open-framework Si (Si24) [Cmcm], carbon substitutional, Wyckoff site 8f, x = 0, y = 0.03, z = 0.09, optimal growth conditions for forming this defect / r²SCAN with HSE06 band edges / formation energy (charge 0, Fermi level at VBM) 2.17 eV / formation energy (charge -1, Fermi level at VBM) 3.61 eV
hexagonal Mg2IrAl [P6_3/mmc] / DFT-r2SCAN / magnitude of CQ(Ir) 172 MHz / frequency of the uppermost Ir NQR line 86.2 MHz
orthorhombic AgZn2F5 [Cmcm] / r²SCAN+SOC / undoped electrical conductivity over relaxation time along the a axis at 900 K 0.00021 ×10¹⁸ per Ω m s / undoped conductivity σ along lattice vector b divided by scattering time τ at 900 K 0.00014 ×10¹⁸ per Ω m s / relaxation-time-normalized electrical conductivity of the undoped crystal parallel to the c axis at 900 K 0.00016 ×10¹⁸ per Ω m s
In1.5Sc0.5O3 [Ia-3], random alloy / DFT-HSE06 / calculated band-gap bowing -0.26 eV
monoclinic CoNiPd4 [C2/m] / DFT-r2SCAN / electric field gradient Vzz at Co -4.38 ×10²¹ V/m² / asymmetry parameter of the electric field gradient at Co 0.52 / magnitude of CQ(Co) 44.4 MHz / frequency of the uppermost Co NQR line 9.25 MHz / electric field gradient Vzz at Ni 1.45 ×10²¹ V/m² / asymmetry parameter of the electric field gradient at Ni 0.72
hexagonal Sc3FeAl3Ge2 [P-62m] / r²SCAN+SOC / magnetocrystalline anisotropy energy per unit volume 0.071 MJ/m³ / magnetic anisotropy energy (MAE) 0.067 meV per magnetic atom
monoclinic La2PtSi2 [C2/m] / DFT-r2SCAN / electric field gradient Vzz at Pt 9.05 ×10²¹ V/m² / asymmetry parameter of the electric field gradient at Pt 0.97
tetragonal Sr3Cu2Sc2O5S2 [I4/mmm] / GW (G₀W₀@r²SCAN) / calculated bandgap 3.33 eV [observed: band gap 3.1 eV]